## lithium copper vanadate [Imma], element: Li
r²SCAN+U results
energy relative to competing phases after complete removal of lithium: 76 meV atom⁻¹

## FeVO4 [Cmcm], element: Li
r²SCAN+U results
average voltage V<sub>ave</sub> on Li uptake: 3.03 V
interstitial lithium storage capacity: 151 mAh/g

## VPt2 [Cmcm]
GGA-PBEsol results
E<sub>f</sub>: -0.57 eV/atom
experiment: VPt2 (Immm): formation enthalpy = -111.6 kJ/mol (direct synthesis calorimetry at 1473 K)

## FeAuC<sub>2</sub>N<sub>2</sub> [R3m]
r²SCAN results
density: 6.02 g/cm3
E<sub>hull</sub> (compound itself excluded from the hull): 496 meV atom⁻¹
atomisation energy per atom: 5.04 eV/atom
density of states at the Fermi energy: 0.09 per eV per atom

## LiCr2O4 [Pmc21]
HSE results
bandgap calculated with the HSE06 hybrid functional: 0.88 eV

## rocksalt niobium carbide [Fm-3m], compare: mixture
LDA results
LDA equilibrium volume: 10.84 Å3/atom
E<sub>f</sub> (LDA): -0.628 eV/atom
experiment: volume = 11.16 Å³/atom (diffraction), formation enthalpy = -33.7 kcal/mol (cubic face-centered)

## Fe<sub>3</sub>LiO<sub>4</sub> [P-1], start: HSE06
G0W0@HSE06 results
HSE06+G0W0 band gap: 1.03 eV
minimum direct quasiparticle gap within a single spin channel (G_0W_0, HSE06 starting point): 1.03 eV
spin splitting of the conduction band edge (HSE06+G0W0): 1.71 eV
valence band edge spin splitting (HSE06+G0W0): 0.20 eV

## lutetium oxysulfate [I-42m]
r²SCAN+rVV10 results
E<sub>f</sub>: -2.90 eV/atom

## GaZnIr<sub>4</sub>KAs<sub>2</sub> [P4/mmm]
r²SCAN results
density: 11.21 g/cm3
E<sub>hull</sub> (compound itself excluded from the hull): 91 meV atom⁻¹
atomisation energy per atom: 4.77 eV/atom
density of states at the Fermi energy: 0.38 per eV per atom

## KMnO2 [Pmn2_1, No. 31]
r²SCAN+U+rVV10 results
maximum local moment m<sub>max</sub>: 3.30 μB
saturation magnetization: 0.00 T
lowest energy among non-FM spin configurations, referenced to FM: -46.9 meV per magnetic atom

## ReLaBa<sub>2</sub>O<sub>6</sub> [I4/m]
r²SCAN results
E<sub>f</sub>: -2.82 eV/atom

## MnAcAsO [P4/nmm]
r²SCAN results
maximum local moment m<sub>max</sub>: 3.98 μB
saturation magnetization: 0.00 T
lowest energy among non-FM spin configurations, referenced to FM: -451 meV per magnetic atom

## monoclinic LiMnO2 [C2/m], ion: Li, by: vacancy, directions: 1
a learned potential (on structures that it relaxed and DFT didn't) results
diffusion barrier of lithium vacancies along the easiest route, computed with a machine-learning force field (MLFF): 0.54 eV

## Co<sub>5</sub>Li<sub>3</sub>O<sub>8</sub> [P2/m]
r²SCAN+U results
E<sub>f</sub>: -1.51 eV/atom

## Ca6Au5P7 [P-62m]
r²SCAN results
V/N: 20.8 Å3/atom

## Mn6P2Se3 [R3m]
r²SCAN+rVV10 results
maximum local moment m<sub>max</sub>: 4.34 μB
saturation magnetization: 0.00 T
lowest energy among non-FM spin configurations, referenced to FM: -231 meV per magnetic atom

## Ga<sub>2</sub>Co<sub>2</sub>ZrSc [Pmn2<sub>1</sub>]
GGA-PBE results
calculated energy band gap: 0.00 eV

## BeSi<sub>2</sub>B<sub>2</sub> [P-4m2]
r²SCAN results
E<sub>f</sub>: 0.04 eV/atom

## CdI2-type magnesium iodide
HSE06+D3 results
calculated lowest direct bandgap: 4.88 eV
density: 4.77 g/cm3
E<sub>hull</sub> (compound itself excluded from the hull): -705 meV atom⁻¹
experiment: density = 4.43 g/cm³ (observed density)

## NpCaF<sub>6</sub> [Pmn2<sub>1</sub>]
r²SCAN results
remark: the magnetic order is undecided
maximum local moment m<sub>max</sub>: 2.60 μB
saturation magnetization: 0.34 T
lowest energy among non-FM spin configurations, referenced to FM: 0.0 meV per magnetic atom

## Mn<sub>2</sub>Cu<sub>3</sub>O<sub>3</sub>F<sub>3</sub> [P1]
r²SCAN results
E<sub>f</sub>: -1.63 eV/atom

## Ni<sub>3</sub>O<sub>6</sub>As [P-1]
r²SCAN+U results
remark: the magnetic order is undecided
net spin moment: 0.00 Bohr magnetons per atom

## Ta<sub>2</sub>HfO<sub>7</sub> [C2/c]
GGA-PBE results
E<sub>f</sub>: -3.01 eV/atom

## Y<sub>2</sub>CsF<sub>7</sub> [Cmmm]
r²SCAN results
E<sub>f</sub>: -4.20 eV/atom